crystal & symmetry & system & functional & IP [eV] & experimental value \\
\hline
(11$\bar{2}$0) BaZn(BO$_{3}$)F surface & P$\bar{6}$ & top layer O, then O and BaZnBF, from the bulk band edges & DFT-HSE06 & 7.47 & - \\
(10$\bar{1}$1) Cs$_{3}$(B$_{12}$H$_{12}$)Br surface & R$\bar{3}$m & top layer half a plane of Cs$_{2}$Br, then H, from the bulk band edges & DFT-r2SCAN & 5.79 & - \\
(001) LiMo$_{2}$SbO$_{8}$ surface & C2/c & top layer half a plane of LiO$_{2}$, then O, from the bulk band edges & DFT-r2SCAN & 7.53 & - \\
SiSeS & C2/m & (20-1) surface, ending in S over Se, from the bulk band edges & DFT-HSE06 & 6.54 & - \\
(021) Al$_{7}$BN$_{8}$ surface & Cm & top layer N, then Al$_{4}$N$_{3}$, from the bulk band edges & DFT-r2SCAN & 5.20 & - \\
(001) Gd$_{3}$(BO$_{3}$)S$_{3}$ surface & P$\bar{1}$ & top layer S, then S and Gd, from the bulk band edges & DFT-HSE06 & 6.95 & - \\
(110) Ba$_{2}$PdO$_{3}$ surface & Immm & top layer half a plane of O, then Ba$_{2}$PdO$_{2}$, from the bulk band edges & DFT-HSE06 & 4.38 & - \\
(0001) hexagonal MoTe$_{2}$ surface & - & top layer Te, then Mo, from the bulk band edges & DFT-HSE06 & 5.07 & ionisation energy = 4.9 eV ((0001) face, photoemission) \\
Ca2SeS & R-3m & (21-34) surface, ending in Ca2SeS over Ca2SeS, from the bulk band edges & DFT-r2SCAN & 4.94 & - \\
CuPt2S4 & P2/m & (10-1) surface, ending in Cu over 2 S, from the bulk band edges & DFT-HSE06 & 6.12 & - \\
ZrSe2 & R-3m & (0001) surface, ending in Se over Zr, from the bulk band edges & r2SCAN+rVV10 & 5.93 & ZrSe2 (P-3m1): ionisation energy = 6.12 eV (single crystal, (001) face, photoemission) \\
(130) BaBi$_{2}$S$_{4}$ surface & Cmcm & top layer BaS, then 2 S, from the bulk band edges & DFT-HSE06 & 4.84 & - \\
Pb3ZrTi2O9 & Pmm2 & (010) surface, ending in ZrO2 over PbO, from the bulk band edges & DFT-HSE06 & 5.59 & - \\
(013) Hg(NO$_{3}$)I surface & Pnma & top layer half a plane of I, then half a plane of O, half a plane of O, half a plane of N, half a plane of O, half a plane of Hg, half a plane of Hg, half a plane of O, half a plane of N, half a plane of O, half a plane of O, half a plane of I and I, from the bulk band edges & DFT-HSE06 & 7.76 & - \\
(110) skutterudite IrP$_{3}$ surface & Im$\bar{3}$ & top layer half a plane of P, then 2 P, from the bulk band edges & DFT-HSE06 & 4.55 & - \\
(110) betaII-Li$_{2}$ZnSiO$_{4}$ surface & - & top layer Zn, then O, from the bulk band edges & DFT-r2SCAN & 6.32 & - \\